Computed values

Formula & Symmetry & Case & Functional & Remark & Result & experimental value \\
\hline
La-Sn-Ga compound La3Sn2Ga & P-3m1, trigonal & - & PET-MAD-S 1.6 (machine-learned potential) & - & minimum optical phonon frequency ω_min at the Γ point (imaginary modes negative) 45.88 1/cm & - \\
Ga3CuP2Se2 & P-4m2, tetragonal & - & HSE06 & - & unit-cell edge length a 3.894 Å; unit cell dimension c 11.21 Å; ρ_calc 4.812 g/cc; avg. NN distance rNN 2.388 Å & - \\
B2PAs & P-4m2, tetragonal & - & TM & - & average volume per atom 12.4 Å³ per atom & - \\
potassium lithium selenide (KLiSe) & P4/nmm, tetragonal & under 4.5 GPa pressure & SCAN & - & average volume per atom 21.4 Å³ per atom & KLiSe (P4/nmm) at ambient pressure: volume = 24.62 Å³/atom (diffraction) \\
KN3 (potassium azide) & R-3m, rhombohedral & - & LDA & - & mh* (harmonic average over directions) 1.691 m₀; elastic stiffness constant C11 28.18 GPa; elastic stiffness constant C12 18.37 GPa; elastic stiffness constant C13 28.91 GPa; elastic stiffness constant C33 74.35 GPa & - \\
Ba-Mg compound Ba5Mg & P-62m, hexagonal & - & PBEsol & - & ρ_calc 4.007 g/cc; avg. NN distance rNN 4.007 Å; unit-cell edge length a 7.169 Å; unit cell dimension c 6.619 Å; ⟨d⟩ from the Ba site to its 12 NNs 4.119 Å & - \\
Y4P3Sb & Cmmm, orthorhombic & - & PET-OMat-S (machine-learned potential) & - & compression modulus 75 GPa & - \\
Al-Co-Ga compound AlCo2Ga & Fm-3m, cubic & - & SOGGA & - & minimum optical phonon frequency ω_min at the Γ point (imaginary modes negative) 235.1 1/cm & - \\
Mg-Au-Ga compound MgAuGa & F-43m, cubic & - & SevenNet-l3i5 (machine-learned potential) & - & formation energy -0.42 eV atom⁻¹ & - \\
Ba-Ir compound BaIr & R-3m, rhombohedral & - & r²SCAN & doubtful: the run may have ended in a false, metastable or unconverged electronic or spin state & near-Fermi-level density of states (DOS, window half-width ≈ 0.2 eV) 0.733 states/eV per atom; average band velocity magnitude at EF 3.320 10⁵ m/s; spin polarisation near the Fermi level -27.27 % & - \\
cubic FeBaO3 & - & (111) in-plane biaxial strain of +2.4% & PET-OMat-S (machine-learned potential) & - & average volume per atom 13.5 Å³ per atom & unstrained FeBaO3 (R3m): volume = 13.08 Å³/atom (293 K, diffraction) \\
CuGePS & R3m, rhombohedral & +2.25% [1-100]/[11-20] shear strain & PBEsol & without LO-TO splitting & highest phonon wavenumber at q = 0 (without LO–TO splitting) 397 1/cm & - \\
NaCl-type magnesium selenide & - & under 3 GPa pressure & PBEsol & - & computed Eg (direct) 2.803 eV & MgSe (zinc blende, F-43m) at ambient pressure: band gap = 4.05 eV (300 K) \\
Ti-Fe-Ru-Rh compound Ti6FeRuRh4 & I4/mmm, tetragonal & - & HSEsol & - & near-Fermi-level density of states (DOS, window half-width ≈ 0.4 eV) 0.454 states/eV per atom; mixing energy relative to Ti3FeRh2 and Ti3RuRh2 in the P4/mmm structure 3.448 meV atom⁻¹ & - \\
HfNa2Cl2Br4 & C2/m, monoclinic & - & MVS & doubtful & conduction-band effective mass 1.86 m₀ & - \\
titanium tin platinum telluride (TiSnPtTe6) & P3m1, trigonal & - & HSE06+D3(BJ) & - & elastic stiffness constant C33 65.82 GPa; elastic stiffness constant C44 17.79 GPa; Hill-averaged Poisson ratio 0.316 & - \\